First-principles data

tetragonal ScP2S4Br (P4/mmm, #123) by PET-MAD-S 1.6 (machine-learned potential) => volume per atom 23.7 Å3/atom
rhombohedral CsBiO2 (R-3m, #166) by DFT-PBE => volume per atom 20.6 Å3/atom
monoclinic ordered Mg0.5Zn0.5O (C2/m, #12), +2% uniaxial strain along [010] by DFT-PBEsol => volume per atom 9.6 Å3/atom
trigonal YScAlN3 (P3m1, #156), +2.4% uniaxial strain along [1-100] by DFT-PBE => volume per atom 11.8 Å3/atom
B2 MgY (Pm-3m, #221) by DFT (LDA) => volume per atom 25.4 Å3/atom [experiment: volume 27.20 Å³/atom (diffraction)]
C54-titanium disilicide, at 3 GPa by DFT-PBEsol => volume per atom 13.5 Å3/atom [experiment: TiSi2 (Fddd) at ambient pressure: volume 14.14 Å³/atom (diffraction)]
α-magnesium hydride (P4_2/mnm, #136) by DFT-PBEsol => volume per atom 10.0 Å3/atom [experiment: volume 10.27 Å³/atom (diffraction)]
orthorhombic W2Mo (Fmmm, #69) by PET-MAD-S 1.6 (machine-learned potential) => volume per atom 15.9 Å3/atom
Zn4SeTe3 (R3m), -1.5% uniaxial strain along [0001] by DFT-PBE => volume per atom 27.8 Å3/atom
CaRuO2Se (P4/mmm), at 15 GPa by DFT (LDA) => volume per atom 13.9 Å3/atom
tetragonal YAlN2 (P4/mmm, #123) by DFT-PBEsol => volume per atom 11.9 Å3/atom
Hf2WCrN2 (P4mm) by DFT-PBEsol => volume per atom 12.3 Å3/atom
rhombohedral aluminum hydride (AlH3) (R-3c, #167), +1% uniaxial strain along [0001] by DFT-r2SCAN => volume per atom 8.3 Å3/atom [experiment: unstrained AlH3 (Pnnm): volume 9.52 Å³/atom (293 K, diffraction)]
trigonal ordered VGe0.5Sn0.5 (P3m1, #156) by DFT-PBEsol => volume per atom 18.7 Å3/atom
trigonal ZrSi5Ge6 (P3m1, #156) by DFT-PBEsol => volume per atom 23.0 Å3/atom
cubic diplatinum silicide (Pt2Si) (Fm-3m, #225) by DFT-PBEsol => volume per atom 15.3 Å3/atom [experiment: Pt2Si (I4/mmm): volume 15.49 Å³/atom (diffraction)]